Q: What does PBEsol+D3(BJ) give for CaGa2Bi2O7 [#155]?
A: The mean electronic relative permittivity is 4.019, the long-wavelength refractive index (mean over directions) is 2.005 and the birefringence (extraordinary less ordinary index) is -0.180.

Q: What does hybrid DFT (HSE06) give for pyrophanite (TiMnO3) [R-3] (remark: not the ground state)?
A: The net magnetic moment is 1.0 μB/atom.

Q: What does HSE12s give for HfTa2N [#129]?
A: The density of states within about 0.2 eV of the Fermi level is 0.471 states/eV per atom.

Q: What does HSEsol give for Ni4Au [#166] (at p = 4 GPa) (remark: doubtful: the cell isn't fully relaxed)?
A: The computed band gap is 0.0 eV.

Task: estimate the PET-MAD-S 1.6 (machine-learned potential) result for MgZnTe2 [P-4m2] (+2.4% uniaxial strain along [001]).
Answer: energy relative to the unstrained cell 2.034 meV/atom and uniaxial stress, positive in tension 0.891 GPa

Q: What does hybrid DFT (HSE06) give for rhombohedral LaAlO3 [R-3c]?
A: The computed smallest direct gap is 5.374 eV.
When it is measured, the band gap is 5.6 eV (single crystal, optical measurement).

Q: What does evGW@r2SCAN give for CsZn2BO3Cl2 [R32] (-1.5% biaxial strain in the (0001) plane)?
A: The computed smallest direct gap is 8.057 eV.

Q: What does optPBE-vdW give for Sb4Se3 [#166] (uniaxial strain ∥ [1-100]: +1%)?
A: The lowest optical phonon at the zone centre (negative if imaginary) is 25.93 cm⁻¹.

Task: estimate the DFT (r2SCAN) result for Sr4Cd3AgIn4 [Pm].
Answer: volume 29 Å³/atom

Task: estimate the r2SCAN+D3(BJ)-ATM result for Tl2Ti2O7 [#12].
Answer: mean electronic relative permittivity 4.906 and long-wavelength refractive index (mean over directions) 2.215

Q: What does DFT (r2SCAN) give for MnRh2Al3 [#123] ((110) biaxial strain, ε = +1%)?
A: The lowest optical phonon at the zone centre (negative if imaginary) is 111.9 cm⁻¹.

Q: What does DFT (PBEsol) give for SrV2PdO8 [#147]?
A: The mean electron effective mass is 2.46 m_e.

Task: estimate the hybrid DFT (HSE06) result for BaCaMg [#107] ((110) biaxial strain, ε = +2%) (remark: without LO-TO splitting).
Answer: highest zone-center phonon frequency 177 cm-1

Task: estimate the DFT (r2SCAN) result for Hf2ScN [#194] (uniaxial strain ∥ [11-20]: +1.2%).
Answer: lattice constant c 15.64 Å, density 9.707 g/cm³, mean distance to the nearest neighbour 2.495 Å, shortest distance from Sc to its first shell of neighbours 3.226 Å, longest distance from Sc to its first shell of neighbours 3.267 Å and mean transverse strain -0.262 %

Q: What does rVV10 give for AsFCl2 [#8] (at p = 6 GPa)?
A: The volume is 20 Å³/atom.

Q: What does PET-MAD-S 1.6 (machine-learned potential) give for LaLu3N2Se2F2 [#8] ((010) biaxial strain, ε = +1%)?
A: The volume is 19 Å³/atom.

Q: What does DFT (r2SCAN) give for BaCaCO3F2 [#194]?
A: The density is 4.255 g/cm³, the mean distance to the nearest neighbour is 1.821 Å, the lattice constant a is 4.942 Å, the lattice constant c is 10.16 Å and the mean distance from the Ca site to its 5 nearest neighbours is 2.359 Å.

Task: estimate the hybrid DFT (HSE06) result for Mg2Sn2Se3Te [#8] (in the Mg2Pb2Se3Te lattice).
Answer: computed band gap 0.9 eV

Task: estimate the rev-vdW-DF2 result for Zr2S3Te [Pm].
Answer: density of states within about 0.2 eV of the Fermi level 0.092 states/eV per atom

Q: What does hybrid DFT (HSE06) give for CsPtO6I [#149]?
A: The computed band gap is 3.8 eV.

Task: estimate the DFT (PBEsol) result for ZnAl2Se4 [P-42m] (+1.5% uniaxial strain along [110], other dimensions held).
Answer: energy relative to the unstrained cell 1.538 meV/atom and uniaxial stress, positive in tension 1.468 GPa

Q: What does DFT (r2SCAN) give for AuInAg2 [#123]?
A: The density of states within about 0.2 eV of the Fermi level is 0.258 states/eV per atom, the Drude plasma energy (mean over directions) is 7.866 eV, the Drude plasma energy (in the basal plane) is 8.279 eV, the Drude plasma energy (along c) is 6.967 eV, the resistivity times mean free path, ρλ (mean over directions) is 10.54 10⁻¹⁶ Ω m² and the resistivity times mean free path, ρλ (in the basal plane) is 9.591 10⁻¹⁶ Ω m².

Q: What does hybrid DFT (HSE06) give for RbGaGeBr5Cl [#1] (remark: doubtful: it includes the strain energy of another functional's geometry)?
A: The energy of mixing from RbGaGeBr6 and RbGaGeCl6 in the P312 structure is 0.001 meV/atom.

Q: What does hybrid DFT (HSE06) give for NbMoPt4 [#47]?
A: The volume is 15 Å³/atom.